Calculated properties

## AlTe2 (space group P-1, no. 2)
r²SCAN+D3(BJ) results
atomic volume: 33.1 Å³/atom

## C5H8NO3PS (space group P2_1/c, no. 14), under 4.5 GPa
MACE-MPA-0+D3(BJ) (machine-learned potential) results
remark: doubtful: it relaxed to a cell whose proportions differ from the given one's by over 8%
atomic volume: 8.9 Å³/atom
expt.: C5H8NO3PS (P21/c) at ambient pressure: volume = 10.40 Å³/atom (200 K, diffraction)